formula	space group	system	theory	remark	mean atomic volume [Å³ per atom]	lab value
KYS2	P-3m1	-	SCAN	-	26	KYS2 (R-3m): volume 25.54 Å³/atom (293 K, diffraction)
InGa2AlSb4	Amm2	-	GGA-PBEsol	-	30	-
LaPdSi	P6̄m2, No. 187	-	optB88-vdW	-	23	-
Ti4GaSnN2	P-6m2	-	r²SCAN+SOC	-	14	-
Al₂Te₅	I4/m, No. 87	-	GGA-PBEsol	-	30	-
FrCsAgGaF₆	F4̄3m, No. 216	-	r2SCAN meta-GGA	-	17	-
In₂GaAlAs₄	P4̄m2, No. 115	-	PET-OMAD-S (machine-learned potential)	-	25	-
VPt	Pm3̄m, No. 221	-	GGA-PBEsol	-	15	VPt (P4/mmm): volume 14.08 Å³/atom (diffraction)
HfZrZn₂	Fm3̄m, No. 225	-	GGA-PBEsol	-	18	-
Cd₄HgS₅	R3m, No. 160	at 8 GPa	GGA-PBEsol	-	22	-
CaAgRhH₆	F4̄3m, No. 216	-	r2SCAN meta-GGA	-	10	-
TiCo₃	R3̄m, No. 166	-	r²SCAN+rVV10	doubtful	11	TiCo3 (Pm-3m): volume 11.80 Å³/atom (diffraction)
BaSr₄N₂O₂	C2/m, No. 12	-	GGA-PBEsol	-	21	-
Ti2Al3	Fdd2	-	PET-OMAD-S (machine-learned potential)	-	16	-
Cu₂HgZrSe₂Te₂	Fmm2, No. 42	+1% biaxial strain in the (100) plane	MS0	-	27	-
perovskite Ti₃AlC	-	-	r2SCAN meta-GGA	-	15	-
sulvanite-type Cu₃NbS₄	-	-	r2SCAN meta-GGA	-	21	volume 20.80 Å³/atom (294 K, diffraction)
PtSiGe	Pmn2₁, No. 31	-	HSE12	-	17	-
Mo₃S₄Se₂	P3m1, No. 156	-	r²SCAN+rVV10	-	19	-
NbOI2	C2	-	SevenNet-l3i5+D3(BJ) (machine-learned potential)	-	27	-
ScZnInO₄	Imma, No. 74	-	GGA-PBEsol	-	12	-
scheelite-type ScVO₄	-	-	PET-OMAD-S (machine-learned potential)	-	10	ScVO4 (I41/amd): volume 11.79 Å³/atom (296 K, diffraction)
KRbGa₂Te₄	I422, No. 97	-	r²SCANh	-	34	-
AuSeCl	P1̄, No. 2	-	rVV10	-	27	-
MgCdO₂	R3m, No. 160	+2.4% biaxial strain in the (0001) plane	rVV10	-	15	-
ZnAl₂SnN₄	I4̄2m, No. 121	-	GGA-PBEsol	-	12	-
orthorhombic NiSi	Pnma, No. 62	+3% biaxial strain in the (001) plane	r2SCAN meta-GGA	-	12	unstrained NiSi (Pnma): volume 12.09 Å³/atom (diffraction)
ZrAuAl	P6₃/mmc, No. 194	-1.5% uniaxial strain along [11-20]	HSEsol	-	18	-
FrAu₃SeS	Cm, No. 8	-	GGA-PBEsol	-	30	-
Sc₂Ru₄BCSi₂	Amm2, No. 38	-	GGA-PBEsol	-	13	-
Zr₃Pd₄As₄	I4̄2m, No. 121	-	DFT-LDA	-	20	-
Nb₄Mo₃Ir	Pmmm, No. 47	-	MACE-MPA-0 (machine-learned potential)	-	17	-